Calculated properties

With WC, we obtain for Na2AuCoO4 (#8) (+1.5% biaxial strain in the (100) plane, other dimensions held) a largest spin moment on one atom of 1.527 μB.
As measured, unstrained ScSbNi2O6 (R3) has an ordered moment of 1.72 μB (for Ni, 4 K, neutron powder diffraction). With HSE06 hybrid DFT, we obtain for ScSbNi2O6 (#146) (-1.5% biaxial strain in the (11-20) plane, other dimensions held) (remark: not the ground state) a largest spin moment on one atom of 1.734 μB, an energy relative to the unstrained cell of 6.849 meV/atom and a mean in-plane stress, positive in tension of -6.988 GPa.
With OFR2, we obtain for In2MnCdF6 (#225) (remark: not the ground state) a largest spin moment on one atom of 4.524 μB.
With SOGGA, we obtain for Ba2OsBiO6 (#148) (remark: not the ground state) a largest spin moment on one atom of 1.976 μB.
With DFT (PBEsol), we obtain for NaGdSe2 (#166) (-2.4% biaxial strain in the (0001) plane, other dimensions held) a largest spin moment on one atom of 6.936 μB, an energy relative to the unstrained cell of 10.68 meV/atom and a mean in-plane stress, positive in tension of -2.951 GPa.
Calculations on Fr2MoCuI6 (#225) with mBJ (remark: not the ground state) yield a largest spin moment on one atom of 2.565 μB.
Calculations on CsErS2 (#166) (+1.2% biaxial strain in the (0001) plane) with PBEsol+SOC yield a largest spin moment on one atom of 2.600 μB and a largest orbital moment on one atom, in size of 3.998 μB.
Calculations on CaMnCr4Se8 (#216) (+1% uniaxial strain along [111], other dimensions held) with DFT-LDA yield a largest spin moment on one atom of 4.661 μB.